[mBJ] monoclinic Ga4PAs2Sb in Pm, monoclinic: hole eff. mass (directional harmonic avg.) = 0.164 mₑ
[MACE-MPA-0 (machine-learned potential)] B33 CuZr: energy per atom referenced to the Cm structure = 2.72 meV atom⁻¹
[PBEsol] monoclinic AgIn4AuSn4 in C2, monoclinic, on the lattice of CuIn4AuSn4: mean nearest-neighbour (NN) spacing = 2.810 angstrom, average Ag-site bond length (8 nearest neighbors) = 2.822 angstrom
[PBEsol] TaNbN2 in Cm, +2.4% uniaxial strain along [001]: calculated bandgap = 0.00 eV
[MACE-MPA-0 (machine-learned potential)] trigonal Zn3SSeTe in P3m1, trigonal, -1.5% biaxial strain in the (0001) plane: atomic volume = 24.0 Å3/atom
[HSE06@PBE] monoclinic Al5PAs2Sb2 in Cm, monoclinic, +2.4% uniaxial strain along [001]: calculated bandgap = 1.51 eV
[PBE] MnZrO3 in R3c, -1% biaxial strain in the (0001) plane: a = 5.351 angstrom, unit cell dimension c = 14.75 angstrom, crystallographic density Dx = 5.290 g/cm³, mean nearest-neighbour (NN) spacing = 2.063 angstrom, shortest Zr–X distance (X in the first shell) = 2.057 angstrom, longest Zr–neighbour distance in the first coordination sphere = 2.192 angstrom
[EAM (force field)] tetragonal CoPtNi2Al4 in I4/mmm, tetragonal (remark: without LO-TO splitting): highest Γ-point phonon frequency = 340 cm⁻¹
[PBEsol] monoclinic LaBrCl2 in Pm, monoclinic: atomic volume = 27.2 Å3/atom
[PBE] trigonal W2N (ditungsten nitride) in P-31m, trigonal (remark: doubtful): density of states within about 0.2 eV of the Fermi energy = 0.518 states/eV per atom
[PBE] Mn5Si3-type pentaniobium trisilicide: a = 7.565 angstrom, unit cell dimension c = 5.273 angstrom, crystallographic density Dx = 6.975 g/cm³, mean nearest-neighbour (NN) spacing = 2.614 angstrom, shortest Nb–X distance (X in the first shell) = 2.606 angstrom, longest Nb–neighbour distance in the first coordination sphere = 3.280 angstrom; vs measured: a = 7.52, c = 5.24 Å (D8_8), density = 7.05 g/cm³ (hexagonal, stabilized by carbon, nitrogen and boron)
[GW (G₀W₀@PBE)] delafossite copper indium oxide: calculated bandgap = 1.28 eV
[revPBE] cubic Na3SbO4 (sodium orthoantimonate) in I-43m, cubic: calculated minimum direct band gap = 2.709 eV
[PBE+D3(BJ)] In4Se3S in P3m1, -0.5% uniaxial strain along [1-100]: calculated minimum direct band gap = 0.428 eV
[PBEsol] B2 NbRu in Pm-3m, cubic: atomic volume = 15.6 Å3/atom; vs measured: volume = 16.14 Å³/atom (diffraction)
[PBE] CaCdZnS3 in P3m1, +2% biaxial strain in the (0001) plane: out-of-plane strain normal to (0001) = -1.509 %